We ran B3LYP on BaNaP3O9 [P2_12_12_1] (on the r2SCAN structure) and found that its calculated direct band gap is 7.74 eV. Experiment gives Al2Be3Si6O18 (P6/mcc) a static permittivity of 6.31 (beryl, at about 100 Hz, electrostatic force method). We ran DFT (LDA) on beryl (Al2Be3Si6O18) and found that its static dielectric constant is 5.4. Experiment gives ScPt (Pm-3m) a formation enthalpy of -209.6 kJ/mol, or -1.086 eV/atom. We ran DFT-PBEsol on B2 ScPt [Pm-3m] and found that its formation energy from the elements is -1.21 eV/atom. When CeRhAs [Pnma] is calculated with optB86b-vdW, the spin moment of cerium is 0.00 μ_B. We ran vdW-DF-cx on EuK2SiSe5 [P2_1/c] and found that its spin moment of europium is 6.74 μ_B. Measurements on MnPS3 (C2/m) find a = 6.077, b = 10.524, c = 6.796 Å (on the paper's own axes). We ran AM05 on MnPS3 [C2/m] (remark: it relaxed far from the starting structure) and found that its a-axis length is 5.971 Å, its cell length b is 10.343 Å, its cell parameter along the c axis is 10.590 Å and its β is 108.34 deg. Measurements on Os2Sc (P63/mmc) find a = 5.179, c = 8.484 Å (C14). We ran LAK on C14 Os2Sc and found that its a-axis length is 5.223 Å and its cell parameter along the c axis is 8.560 Å. Experimentally, CdTm2S4 (Fd-3m) has a band gap of 2.4 eV (spinel). When CdTm2S4 thiospinel (on the r2SCAN structure) is calculated with G0W0 from HSE06 (remark: 4f levels left out), the calculated band gap Eg is 2.99 eV.